r2SCAN meta-GGA predicts that trigonal InV2Cl6 (indium vanadium chloride) (P-31m) has a volume of 26.2 Å³ per atom.

r2SCAN meta-GGA gives Ca4Ru6O19 (I23) a volume of 12.9 Å³ per atom.

r2SCAN meta-GGA gives tetragonal Cu8Ge (copper germanide) (I4/mmm) a volume of 11.8 Å³ per atom.

HSE06 hybrid DFT predicts that hexagonal Ba3SrTa2O9 (barium strontium tantalum oxide) (P63/mmc) has a volume of 16.6 Å³ per atom. In the lab, Ba3SrTa2O9 (P63/mmc) shows a volume of 16.34 Å³/atom (diffraction).

r²SCANh predicts that orthorhombic Al2GeO5 (Cmcm) has a volume of 9.8 Å³ per atom.

r2SCAN meta-GGA gives monoclinic Ti4N5 (titanium nitride) (C2/m) a volume of 10.3 Å³ per atom.

r2SCAN meta-GGA gives V2B3 (Cmcm) a volume of 8.2 Å³ per atom. In experiments on it, the volume is 8.41 Å³/atom (diffraction).

HSE06 hybrid DFT gives CdInON (Pca21) a volume of 15.9 Å³ per atom.

r²SCAN+rVV10 gives tetragonal intermetallic Hf3Ir (I-42m) (treated as non-magnetic) a volume of 19.9 Å³ per atom.

r2SCAN meta-GGA predicts that orthorhombic ReP3 (rhenium phosphide) (Pnma) has a volume of 15.5 Å³ per atom.

r²SCAN+U predicts that monoclinic Fe4OF6 (C2/c) has a volume of 11.5 Å³ per atom.

r2SCAN meta-GGA gives CsCl-type YSb a volume of 27.5 Å³ per atom. Experiment gives YSb (Fm-3m) a volume of 29.28 Å³/atom (diffraction).

r2SCAN meta-GGA predicts that Sr2EuCu3O7 (Pmmm) has a volume of 12.6 Å³ per atom.

r²SCANh predicts that monoclinic Mg2HgSe3 (magnesium mercury selenide) (Cc) has a volume of 27.1 Å³ per atom.

r²SCAN+rVV10 predicts that orthorhombic Pt3Pb2Te2 (platinum lead telluride) (Pmmn) has a volume of 24.4 Å³ per atom.

r²SCAN+rVV10 predicts that rhombohedral ScIn3S6 (scandium indium sulfide) (R3) has a volume of 21.8 Å³ per atom.